Calculated properties

K2Ca2NpO6 [#12] | HSE06 | calculated E_g^dir 4.33 eV
Tl2GaBr3 [#71] | r2SCAN+rVV10 | calculated E_g^dir 1.93 eV | calculated band gap with SOC 1.78 eV
AgHg3F7 [#12] | HSE06 | calculated E_g^dir 1.76 eV | calculated band gap with SOC 1.64 eV | calculated E_g^dir (with SOC) 1.68 eV
CsRbCo2Cl8 [#2] | HSE06 | calculated E_g^dir 2.58 eV
Ba2CdBiSb [#36] | HSE06 | calculated E_g^dir 0.77 eV | calculated band gap with SOC 0.43 eV | calculated E_g^dir (with SOC) 0.46 eV
Cs3KNa2As2 [#156] | HSE06 | calculated E_g^dir 0.91 eV | calculated band gap with SOC 0.84 eV
C6H8Cl2N2Pd [#13] | HSE06 | calculated E_g^dir 3.10 eV | calculated band gap with SOC 2.99 eV
Cs3AcV2S8 [#164] | HSE06 | calculated E_g^dir 2.33 eV | calculated band gap with SOC 2.25 eV | calculated E_g^dir (with SOC) 2.31 eV
Cs2RbSn2Br7 [#139] | r2SCAN+rVV10 | calculated E_g^dir 1.05 eV | calculated band gap with SOC 0.84 eV
PbTi3O7 [#11] | HSE06 | calculated E_g^dir 3.68 eV | calculated band gap with SOC 3.33 eV | calculated E_g^dir (with SOC) 3.69 eV
WMoSeS3 [#156] | HSE06 | calculated E_g^dir 1.06 eV | calculated band gap with SOC 0.77 eV | calculated E_g^dir (with SOC) 0.77 eV
rock-salt manganous oxide | GW (G0W0@r2SCAN) | calculated E_g^dir 3.25 eV | calculated band gap with SOC 2.76 eV | VBM quasiparticle weight Z 0.73 | quasiparticle residue at the bottom of the conduction band 0.80; vs experimental value: band gap 4.1 eV (powder, O K-edge x-ray emission and absorption)
Tl2HgNpCl6 [R3] | r2SCAN+rVV10 | calculated E_g^dir 1.75 eV | calculated band gap with SOC 1.56 eV
Na2Mn2VSe4 [C2/m] | HSE06 | calculated E_g^dir 2.62 eV
C6H10ClN3 [#15] | HSE06 | calculated E_g^dir 4.08 eV | calculated band gap with SOC 4.08 eV
C8H2Cu2N12O [C2/c] | HSE06 | calculated E_g^dir 3.63 eV